Computed values

- CrAs (space group #194): GGA-PBE electronic density of states near the Fermi level (within about 0.2 eV) 0.591 states/eV per atom, average vF 4.305 10⁵ m/s, spin polarisation of the electronic states near the Fermi level 29.50 %, maximum spin magnetic moment on a single atom 2.512 Bohr magnetons; vs measured: CrAs (orthorhombic MnP-type, Pnma): ordered moment 1.7 μB (powder, for Cr, neutron diffraction)
- ZrSnSe₂Te₂, atomically thin sheet: WC (remark: doubtful) electronic density of states near the Fermi level (within about 0.2 eV) 0.252 states/eV per atom
- FeAu₇ (space group #139): EAM (force field) K0 178 GPa
- Ta₃WS₈ (space group #44): PBE+D3(BJ) largest S–ligand distance in the first coordination shell 2.466 angstrom